{"formula": "trigonal Se", "sg": "P3₂21", "case": "-0.8% biaxial strain in the (0001) plane", "xc": "PBEsol+D3", "softest optical mode frequency at q = 0 (negative if unstable) [cm⁻¹]": 138.3}
{"formula": "rhombohedral intermetallic W₄RuNi", "sg": "R-3m", "xc": "PBEsol", "formation energy from the elements [eV atom⁻¹]": 0.82}
{"formula": "tetragonal cesium lead tin bromide Cs₂PbSnBr₆", "sg": "P4/m", "xc": "PBEsol+D3(BJ)", "calculated band-gap energy [eV]": 0.96}
{"formula": "Cu2InScO4", "sg": "P-3m1", "xc": "revPBE", "electron effective mass m* [mₑ]": 0.48}
{"formula": "tungsten sulfide WS₂", "case": "two-dimensional structure, +3.2% uniaxial strain in its plane, at right angles to a shortest lattice vector", "xc": "PBEsol", "ionization potential (IP) [eV]": 5.75}
{"formula": "tetragonal zirconium niobium oxide ZrNbO₄", "sg": "P-4m2", "xc": "PBEsol", "formation energy from the elements [eV atom⁻¹]": -2.99}
{"formula": "monoclinic cesium rubidium lithium chloride CsRbLi₄Cl₆", "sg": "C2/m", "case": "-1% biaxial strain in the (001) plane", "xc": "PBE", "mean atomic volume [Å³ per atom]": 24.1}
{"formula": "monoclinic MgZn₂SeTe₂", "sg": "Cm", "xc": "LDA", "remark": "doubtful: it includes the strain energy of another functional's geometry", "formation energy from the elements [eV atom⁻¹]": -0.60}
{"formula": "monoclinic intermetallic Ru₂CoNi", "sg": "P2/m", "case": "on the lattice of Fe2CoNi", "xc": "r2SCAN", "total magnetic moment per atom [μB per atom]": 0.42}
{"formula": "hexagonal Au₄Ge₃Si₃", "sg": "P-6m2", "xc": "PBE", "density of states within about 0.2 eV of the Fermi energy [states/eV per atom]": 0.425}
{"formula": "Mg2TlAlI8", "sg": "Cmmm", "xc": "SevenNet-0 (machine-learned potential)", "mean atomic volume [Å³ per atom]": 39.2}
{"formula": "tetragonal scandium gallium nitride ScGaN₂", "sg": "P4/mmm", "case": "+1.6% uniaxial strain along [110], other dimensions held", "xc": "HSE03", "calculated band-gap energy [eV]": 0.20}
{"formula": "SnPtSe4", "case": "sheet, +0.5% biaxial strain in its plane", "xc": "HSE06@PBE", "calculated band-gap energy [eV]": 1.53}
{"formula": "V2O5", "case": "sheet, +1.2% uniaxial strain along a shortest lattice vector", "xc": "PBE", "ionization potential (IP) [eV]": 8.78}
{"formula": "CrSi2", "sg": "P6422", "case": "-2.25% biaxial strain in the (0001) plane", "lab value": "unstrained CrSi2 (P6222): smallest direct gap = 0.67 eV (optical absorption)", "xc": "PBE", "calculated Eg^dir [eV]": 0.637}
{"formula": "tetragonal lead titanium oxide PbTiO₃", "sg": "P4mm", "lab value": "density = 7.94 g/cm³, a = 3.904, c = 4.157 Å (295 K, experimental ambient value quoted from Joseph et al.)", "xc": "PBEsol", "crystal density [g/cm³]": 8.041, "average distance from each atom to its closest neighbor [Å]": 1.998, "lattice parameter a [Å]": 3.873}